Computed values

At the SCAN level, tetragonal MgTe (P42/mnm, no. 136) shows an average volume per atom of 35 A^3/atom. In experiments on MgTe (P63mc), the volume is 33.00 Å³/atom (diffraction).
According to SG4, Pd2AuAl (P4/mmm) has an average volume per atom of 15 A^3/atom.
At the HSE03+SOC level, trigonal Sc3SbBi2 (P-3m1, no. 164) shows an average volume per atom of 26 A^3/atom.
At the r2SCAN-L level, monoclinic AgSe (C2/m, no. 12) shows an average volume per atom of 22 A^3/atom.